Within MS2, InSiCN (#156) is found to have a calculated smallest direct gap of 1.718 eV.

Within DFT-HSE06, ordered YSc0.5In0.5N2 (#123) (+3% biaxial strain in the (001) plane) is found to have a calculated smallest direct gap of 0.532 eV, an energy relative to the unstrained cell of 24.75 meV/atom and a mean in-plane stress, positive in tension of 9.398 GPa.

boron monoselenide (BSe) (#160) was studied in GW (G₀W₀@r2SCAN), where its calculated smallest direct gap equals 4.231 eV.

barium platinate (BaPtO3) (#63) (on the lattice of SrPtO3) was studied in DFT-HSE06, where its calculated smallest direct gap equals 2.568 eV.

Within DFT-PBEsol, BeMg4Se5 (#82) (on the lattice of BeCd4Se5) is found to have a calculated smallest direct gap of 2.413 eV.

Within vdW-DF3-opt1, YIn2ScO6 (#1) is found to have a calculated smallest direct gap of 2.559 eV.

Within HSE06+D3(BJ), iodine(I) bromide (IBr) (#14) (at 2 GPa) (remark: doubtful: it relaxed to a cell whose proportions differ from the given one's by over 8%) is found to have a calculated smallest direct gap of 2.619 eV.

Ba2ZrPbO6 (#225) was studied in PBEsol0, where its calculated smallest direct gap equals 4.595 eV.

Within M08-HX, rock-salt yttrium(III) nitride (+1.2% shear strain between [001] and [110]) is found to have a calculated smallest direct gap of 3.906 eV. Experimentally, unstrained YN (Fm-3m) has a smallest direct gap of 1.45 eV (powder, optical absorption edge).

AgInC4N4 (#215) (at 1.5 GPa) was studied in B3PW91, where its calculated smallest direct gap equals 6.050 eV.

Within HISS+SOC, ordered GaAs0.2Sb0.8 (#8) is found to have a calculated smallest direct gap of 0.930 eV and a hole mass (harmonic mean over directions) of 0.103 m_e. As measured, GaAs0.2Sb0.8 (alloy, F-43m) has a band gap of 0.68 eV (polycrystal, 300 K, optical).

ordered In0.75Al0.25As0.5P0.5 (#42) was studied in MGGAC, where its calculated smallest direct gap equals 1.872 eV.